Computed values

DFT (LDA) gives a free-standing 2D crystal of Hf2S6Zr in R-3 (1-layer) a calculated band-gap energy of 1.0 eV. DFT-PBEsol predicts that a neutral Li interstitial in CuAl2-type CrSb2 in I4/mcm (24-atom cell, Cr-rich) has an E_form of 1.8 eV. DFT-PBE predicts that a B-for-Si substitution in ordered MgSn0.5Si0.5O3 in R3 (1 of 4 replaced) has a ΔE_sub of 3.9 eV. DFT-r2SCAN predicts that ordered Ta0.5Nb0.5N in Pmm2 has a volume per atom of 11 Å^3/atom. r²SCAN+D4 gives a neutral Se vacancy (next to 2 Bi and 4 Sb) in a sheet of BiSb3Se3Te3 (20-atom cell) (remark: doubtful) an E_vac − E_VBM of 4.4 eV. DFT-PBEsol predicts that the (110) facet of rock salt NZr (13.0 Å thick layer) has a workfunction of 3.0 eV. As measured, NZr (Fm-3m) has a work function of 3.9 eV. RPBE predicts that a (10-10) thin film of Sr (~7 Å thick) has a workfunction of 2.5 eV. DFT-PBE predicts that Ca3LaSn2 in P-3m1 has an E_f of -0.6 eV per atom. DFT-PBE predicts that a (001) thin film of Ag (thickness ~10 Å, Cu replacing the outermost Ag atoms) has a nearest-neighbor distance averaged over all atoms of 2.723 Å, a thickness d from the bottommost to the topmost atom of 7.543 Å and a shortest interatomic distance between a substituted site and the remainder of the film of 2.671 Å. RPBE gives the (001) facet of CoIr in C2/m (17.3 Å thick layer) a workfunction of 4.4 eV. r²SCAN+D3(BJ)-ATM predicts that a sheet of TiPBr in P3m1 (2 layers) has a cleaving energy of 0.3 J/m^2. DFT-r2SCAN predicts that a Cd-for-In substitution in ordered Sc0.5In0.5ZrN2 in R3m (1 of 4 replaced) has a lattice constant a of 3.254 Å, a lattice parameter c of 31.82 Å, a ⟨dNN⟩ (dopant site, 6-fold coordination) of 2.406 Å and an atomic volume change ΔΩ/Ω0 of 0.418 %. DFT (LDA) predicts that the (10-10) facet of HgS in P63mc (3.7 Å thick layer) has a specific surface energy of 0.4 J/m^2. PBE+D3(BJ) gives S4SnTi in C2/m an E_f of -0.9 eV per atom. DFT-PBEsol predicts that O4TaY in P21 has an εs of 23. rev-vdW-DF2 predicts that a free-standing 2D crystal of FeS in P4/nmm (1-layer) has a workfunction of 5.0 eV. PET-MAD-S 1.6 (machine-learned potential) gives ordered In0.2Ga0.8P0.4Sb0.6 in Imm2 a Hill shear modulus of 33.08 GPa, a Young's modulus (Voigt–Reuss–Hill average) of 82.87 GPa, a highest Γ-point phonon frequency of the simulation cell of 346.7 cm-1, an energy relative to the composition-weighted average of In5P2Sb3 and Ga5P2Sb3 in their Imm2 forms of 12.40 meV/atom, a VRH Poisson's ratio of 0.253 and an empirical Vickers hardness estimate of 4.995 GPa. DFT-r2SCAN predicts that ordered Sc0.5Ga0.5YN2 in Pm has a highest Γ-point phonon frequency of the simulation cell of 656.9 cm-1. DFT-PBE gives the (100) facet of ordered In0.5Ga0.5P in Pmn21 (8.1 Å thick layer) an E_vac − E_VBM of 5.4 eV. rev-vdW-DF2 gives the (110) facet of ordered Hf0.5Ti0.5C in P4/mmm (4.5 Å thick layer) (remark: doubtful: it includes the strain energy of another functional's geometry) a specific surface energy of 2.0 J/m^2. DFT-PBEsol predicts that AgAl3 in Pm-3m has a density of states within about 0.4 eV of the Fermi energy of 0.349 states/eV per atom, a polarization-averaged intraband plasma energy of 10.32 eV, a direction-averaged ρλ of 6.552 10⁻¹⁶ Ω m² and a mixing energy relative to Al and Ag in the Fm-3m structure of 22.21 meV/atom. DFT-PBEsol gives ordered K0.5Li0.5Ta0.5Nb0.5O3 in F-43m (remark: doubtful) a hole effective mass (harmonic mean over directions) of 1.530 mₑ. DFT-PBEsol predicts that HfZrSi2O8 in I-4m2 has a lattice constant a of 6.608 Å, a lattice parameter c of 5.986 Å, a density of 5.767 g/cm3, a nearest-neighbor distance averaged over all atoms of 1.720 Å and a mean interatomic distance between silicon and its 4 nearest neighbouring atoms of 1.640 Å. DFT-r2SCAN gives the (0001) facet of hexagonal close-packed Ti (4.6 Å thick layer) a workfunction of 4.3 eV. In experiments on it, the work function is 4.45 eV ((0001) face). DFT-PBE gives a neutral Mo monovacancy (site 2 of 2) in CrMo2N4W in P3m1 (32-atom simulation cell) (remark: doubtful) a mean radial displacement of the defect's first coordination shell (positive outward) of -0.002 Å and a greatest distance moved by any host atom of 0.104 Å. DFT-r2SCAN predicts that B1 InN has a calculated band-gap energy of 0.4 eV. In the lab, InN (wurtzite, P63mc) shows a band gap of 0.7 eV (298 K, approximate). PET-MAD-S 1.6 (machine-learned potential) predicts that Au4LuZr in C2/m has a Hill shear modulus of 42.69 GPa and a Young's modulus (Voigt–Reuss–Hill average) of 114.4 GPa. DFT-r2SCAN gives the (11-20) facet of ordered Si0.5Ge0.5 in P-6m2 (film thickness: 9.8 Å, termination: H) an E_vac − E_VBM of 4.7 eV. DFT (LDA) gives Al2GaO6Sc in R3 an electron effective mass m* of 0.49 mₑ. DFT-PBE predicts that a P-for-Si substitution (next to 2 C) in CSi3 in P-4m2 (4.17% P doping) has a density of states within about 0.4 eV of the Fermi energy of 0.116 states/eV per atom. DFT-PBEsol gives the (0001) facet of trigonal Te in P3121 (9.9 Å thick layer) a workfunction of 4.4 eV. Experiment gives Te (P3121) a work function of 4.8 eV (photoelectric). DFT (LDA) gives a Zn-for-Al substitution (site 2 of 4) in ordered In0.2Al0.8As0.8Sb0.2 in Imm2 (1 of 12 replaced) a ΔE_sub of 0.8 eV.